Computed values

* Fe₃Pd₄ (space group I4/mmm, #139): DFT-r2SCAN bulk elastic modulus 172 GPa
* YTa₂N₄ (space group Cmcm, #63), dilute-limit Cu incorporation: DFT-r2SCAN Cu solution energy E_sol 1.60 eV, solution energy of Cu at the solubility limit 1.60 eV, misfit volume of Cu -2.3 Å³, change in heat of solution ΔH_sol on going from the elemental reference to saturation 0.00 eV
* delta-TiN, dilute-limit Sn incorporation: DFT-r2SCAN solution energy of Sn on the Ti site 4.07 eV, heat of solution of tin on the titanium sublattice at the solubility limit 4.07 eV, misfit volume of substitutional tin on the titanium sublattice 6.7 Å³, solute–vacancy binding energy of Sn substituting for Ti 0.24 eV
* Fe(N2H5)2(SO4)2 (space group P-1): r2SCAN+rVV10 mean atomic volume 8.5 Å3/atom; vs measured: volume = 8.78 Å³/atom (120 K, diffraction)
* Pd₂In (space group Pnma, #62): DFT-r2SCAN bulk elastic modulus 147 GPa
* Ca₂Rh₃Si₅(001) surface (space group C2/c, #15): DFT-r2SCAN surface energy per unit area 1.23 J m-2
* Sr₂FeTaO₆(010) surface (space group P2₁/c, #14): DFT-r2SCAN surface energy per unit area 1.31 J m-2
* Cr3Si-type V₃As(210) surface: DFT-PBEsol work function φ 4.32 eV